BaSrO4 [Pmn21], (100) surface, 7.6 Å film by GGA-PBEsol => electron affinity 0.98 eV
ordered In0.5Al0.5N [P3m1, #156] by GLLB-SC => calculated E_gap 2.06 eV [measured: In0.5Al0.5N (alloy, wurtzite, P63mc): optical gap 2.56 eV (film, sputtered on sapphire, degenerate n-type 10^20-10^21 cm-3, Burstein-Moss shifted)]
Na3I2Br [P-6m2, #187], (11-20) face, 6.5 Å thick film by r²SCAN+D4 (remark: doubtful: it includes the strain energy of another functional's geometry) => surface energy 0.27 J/m^2
NbWS4 [Pm, #6], 2D sheet, layer count 1 by PW91 (remark: doubtful: it includes the strain energy of another functional's geometry) => E_f -0.96 eV atom⁻¹
GaAl2N3 [P3m1, #156], S_N defect (site 5 of 6), on 1 of 24 sublattice sites by WC (remark: doubtful: it includes the strain energy of another functional's geometry) => ΔE_sub 3.55 eV
InS, 2D sheet by r²SCAN => valence band maximum below the vacuum level 6.69 eV
W4Ag [Fmmm], (010) surface, 8.9 Å film by GGA-PBE => ⟨d_NN⟩ 2.675 Å, geometric slab thickness excluding atomic radii 7.184 Å, minimum atomic pair distance r_min 2.559 Å
Pb4SnSe5 [R-3m], (11-20) surface, 4.3 Å film by GGA-PBEsol => electron affinity 3.33 eV
WS2 [P63/mmc, #194] by PBE+D3(BJ) => volume per atom 17.4 Å3/atom [measured: volume 17.68 Å³/atom (diffraction)]
Fe3PtNi8 [Pmmm], Co substituting for Ni (site 1 of 5), 3.12% Co by GGA-PBEsol => lattice parameter along the a axis 3.551 Å, lattice constant b 3.542 Å, lattice parameter c 10.56 Å, doped-site bond distance d_avg, averaged over the 12 nearest neighbours 2.475 Å, ΔV/V (per-atom volumes) 0.053 %
Au2Cu2In3Sn [P3m1, #156] by GGA-PBEsol => volume per atom 20.0 Å3/atom
SnZrS4 [P3m1, #156] by r²SCAN => calculated largest spacing between adjacent energy levels near the Fermi level 1.195 eV, calculated ε(lowest unoccupied) − ε(highest occupied) 1.195 eV
InAlS3 [R32], Zn substituting for Al, 1 in 6 by RPBE => calculated largest spacing between adjacent energy levels near the Fermi level 1.009 eV, calculated ε(lowest unoccupied) − ε(highest occupied) 0.000 eV
zinc-blende InSb [F-43m], (110) surface, 9.3 Å film by revTPSS => calculated minimum vertical band gap 0.908 eV [measured: bulk InSb (sphalerite, F-43m): band gap 0.17 eV (300 K, direct)]
ordered GaSe0.5S0.5, 2D sheet by r²SCAN (remark: doubtful) => valence band maximum below the vacuum level 6.16 eV
NiCu5 [Cmmm, #65], (010) face, 10.6 Å thick film by MACE-MPA-0 (machine-learned potential) => surface energy 1.41 J/m^2
Li4C2PN3 [Amm2, #38], (110) face, 8.0 Å thick film by GGA-PBEsol => electron affinity 1.89 eV
Ba2SnS4 [P21/c, #14], As_S defect (site 1 of 4), on 1 of 16 sublattice sites by GGA-PBE => lattice parameter along the a axis 8.412 Å, lattice constant b 8.957 Å, lattice parameter c 12.20 Å, mean dopant–nearest-neighbour distance 2.609 Å, ΔV/V (per-atom volumes) 0.299 %
SiP2 [Pbam, #55], 2D sheet, 3L by rev-vdW-DF2 => electron affinity 4.41 eV
SiGe5N8 [Pm], neutral N vacancy (site 5 of 8), 28-atom cell, from the pure elements by GGA-PBE => defect formation enthalpy ΔH_f 2.31 eV
CoPdGe [P4/nmm, #129], (100) face, 8.9 Å thick film by r²SCAN => net magnetization 0.33 μ_B/atom
Ta2NbN3 [P-6, #174] by GGA-PBEsol => lattice parameter along the a axis 5.189 Å, lattice parameter c 2.895 Å
orthorhombic PtSi by PET-OMat-S (machine-learned potential) => volume per atom 15.3 Å3/atom [measured: volume 14.95 Å³/atom (diffraction)]
WMn [Cmm2, #35], (010) face, 6.4 Å thick film by GGA-PBEsol => net magnetization 0.61 μ_B/atom